First-principles data

With GGA-PBE, we obtain for layered LiCoO2 (R-3m) an elastic stiffness coefficient c33 of 214.6 GPa, an elastic stiffness coefficient c44 of 62.95 GPa, a Poisson's ratio (Hill) of 0.247, a longitudinal sound velocity v_l (polycrystalline) of 7.327 km/s, a transverse wave speed c_T in a polycrystalline solid of 4.247 km/s and a θ_D from the mean sound velocity of 694.2 K. As measured, it has a Poisson's ratio of 0.24 (pulse-echo ultrasound), a longitudinal speed of sound of 6.96 km/s (roughly, at 95% of full density, by pulse-echo ultrasound, on a textured polycrystal) and a transverse speed of sound of 4.09 km/s (roughly, at 95% of full density, by pulse-echo ultrasound, on a textured polycrystal).
Calculations on KCdSb (P4/nmm) (+0.75% uniaxial strain along [110]) with r2SCAN meta-GGA yield a lattice parameter along the a axis of 4.838 angstrom, a c-axis lattice parameter of 8.272 angstrom, a volumetric mass density of 4.688 g/cc, an average nearest-neighbor distance of 3.177 angstrom, a minimum first-shell distance around Sb of 2.978 angstrom and a first-shell Sb bond distance (max.) of 2.978 angstrom. Experimentally, unstrained KCdSb (tetragonal, P4/nmm) has a = 4.778, c = 8.277 Å (powder XRD).
With PET-OMat-S (machine-learned potential), we obtain for Li12Mn4O11S (Amm2) (+3% biaxial strain in the (010) plane, other dimensions held) (remark: not the ground state) a strain energy of 10.21 meV/atom and a ⟨σ_∥⟩ (tension positive) of 4.592 GPa.
Calculations on Zr5NbN6 (P-3m1) with r2SCAN meta-GGA yield a volumetric mass density of 7.406 g/cc, an average nearest-neighbor distance of 2.272 angstrom, a lattice parameter along the a axis of 3.223 angstrom, a c-axis lattice parameter of 15.78 angstrom and a ⟨d_NN⟩ (Zr site, 6-fold coordination) of 2.286 angstrom.
Calculations on Mg5O6Zn (P2/m) (-3.6% uniaxial strain along [001]) with GGA-PBE yield a static ε_r of 12.
With GGA-PBE, we obtain for Ge3Sn4 (C2/m) a lattice parameter along the a axis of 13.53 angstrom, a b-axis lattice constant of 4.354 angstrom, a c-axis lattice parameter of 6.704 angstrom, a volumetric mass density of 6.440 g/cc, an average nearest-neighbor distance of 2.918 angstrom and a conventional unit-cell parameter β of 115.3 degrees.
Calculations on Al3In3P2Sb4 (P3m1) (at 0.5 GPa) with r2SCAN meta-GGA yield a calculated energy band gap of 0.0 eV.
Calculations on platinum disulfide (PtS2) (P-3m1) with GFN1-xTB (tight binding) (remark: without LO-TO splitting) yield a maximum zone-center phonon frequency (no LO-TO splitting) of 255 cm⁻¹. In the lab, PtS2 (P-3m1) shows a highest zone-centre phonon of 343 cm⁻¹ (film, Raman).